rock-salt LiI: calculated and measured properties

Debye temperature: calculated: DFT-PBEsol 208.5 K; PBE+D3(BJ) 221 K; DFT (LDA) 220.6 K; DFT-PBE 191.8 K; DFT (r2SCAN) 201.9 K; PET-OMAD-S (machine-learned potential) 207.7 K; SCAN 205.6 K; r2SCAN+rVV10 211 K; PET-MAD-S 1.6 (machine-learned potential) 209.6 K; MACE-MPA-0 (machine-learned potential) 189.8 K | expt.: 176 K (from elastic constants); 178 K (rocksalt, from elastic constants, low-temperature limit); 179.8 K (rock salt, single crystal, 295 K, from elastic constants, from Hill average velocities, ultrasonic pulse); 177 K (NaCl structure, 298 K, from elastic constants, from room-temperature elastic constants)
Band gap: calculated: PBE0 6.02 eV; B3LYP 5.56 eV; DFT-PBEsol 4.31 eV; HSE06@PBE 5.25 eV; GW (G₀W₀@r2SCAN) 6.33 eV; DFT (r2SCAN) 5.01 eV; DFT (LDA) 4.28 eV; DFT-PBE 4.25 eV; GW (G₀W₀@PBEsol) 5.92 eV; GW (G₀W₀@PBE) 5.97 eV; hybrid DFT (HSE06) 5.30 eV; GW (G₀W₀@LDA) 6.11 eV; BEEF-vdW 4.35 eV; vdW-DF-cx 4.38 eV | expt.: 6.1 eV (rock salt, mostly low-temperature values); 5.9 eV
Thermal expansion at 300 K: calculated: PET-OMAD-S (machine-learned potential) 36.71 10⁻⁶/K; DFT (LDA) 41.62 10⁻⁶/K; DFT-PBEsol 45.78 10⁻⁶/K | expt.: 59 10⁻⁶/K; 58 10⁻⁶/K (NaCl type)
C12: calculated: PBE0 13.3 GPa; hybrid DFT (HSE06) 13.1 GPa; DFT-PBE 13.13 GPa; optB86b-vdW 12.7 GPa; r2SCANh 13.3 GPa; r2SCAN0 13.4 GPa; DFT-PBEsol 12.69 GPa; DFT (r2SCAN) 13.06 GPa; B3LYP 14.5 GPa; revPBE 12.2 GPa; HSEsol 13 GPa; vdW-DF2 14.9 GPa; DFT (LDA) 14.22 GPa; MACE-MPA-0 (machine-learned potential) 13.78 GPa | expt.: 14 GPa (NaCl type, 298 K, adiabatic); 14.3 GPa (an adiabatic constant, at room temperature)
Transverse speed of sound: calculated: DFT-PBEsol 1.866 km/s; r2SCAN+rVV10 1.91 km/s; MACE-MPA-0 (machine-learned potential) 1.74 km/s; DFT (LDA) 1.942 km/s; DFT (r2SCAN) 1.835 km/s; PET-MAD-S 1.6 (machine-learned potential) 1.907 km/s; PBE+D3(BJ) 1.967 km/s; SCAN 1.876 km/s; DFT-PBE 1.748 km/s; PET-OMAD-S (machine-learned potential) 1.859 km/s | expt.: 1.609 km/s (NaCl structure, polycrystal, derived from elastic constants and density, VRH average); 1.608 km/s (isotropic speed)
Poisson's ratio: calculated: hybrid DFT (HSE06) 0.234; PBE0 0.234; vdW-DF2 0.27; vdW-DF-cx 0.222; DFT-PBE 0.24; SCAN 0.235; BEEF-vdW 0.242; DFT-PBEsol 0.228; r2SCANh 0.231; RPBE 0.253; MACE-MPA-0 (machine-learned potential) 0.241; r2SCAN+D4 0.227; DFT (r2SCAN) 0.229; DFT (LDA) 0.229 | expt.: 0.261 (rock salt, single crystal, 295 K, Hill average of single-crystal constants, ultrasonic pulse); 0.262 (NaCl structure, polycrystal, 298 K, Voigt-Reuss-Hill average of single-crystal constants, from single-crystal elastic constants)
Young's modulus: calculated: DFT-PBE 30.92 GPa; DFT-PBEsol 36.99 GPa; r2SCAN+D4 35.6 GPa; MS2 36.1 GPa; r2SCAN+rVV10 37.3 GPa; DFT (r2SCAN) 34 GPa; hybrid DFT (HSE06) 31.8 GPa; PBE0 32.4 GPa; r2SCAN+D3 37.9 GPa; BLYP 21.3 GPa; DFT (LDA) 42.14 GPa; SCAN 33.7 GPa; PBE+D3 41.4 GPa; MACE-MPA-0 (machine-learned potential) 30.14 GPa | expt.: 27.45 GPa (NaCl structure, polycrystal, 298 K, Voigt-Reuss-Hill average of single-crystal constants, from single-crystal elastic constants)
Static dielectric constant: calculated: hybrid DFT (HSE06) 22.4; DFT-PBEsol 13.71; PBE+D3(BJ) 13.23; r2SCANh 19.3; r2SCAN+D3 15.1; PBE0 21.2; r2SCAN+rVV10 13.7; DFT (LDA) 13.12; DFT-PBE 21.24; r2SCAN0 19.1; r2SCAN+D4 17; HSEsol 15.8; DFT (r2SCAN) 18.57; HSE06+D3 12.5 | expt.: 16.85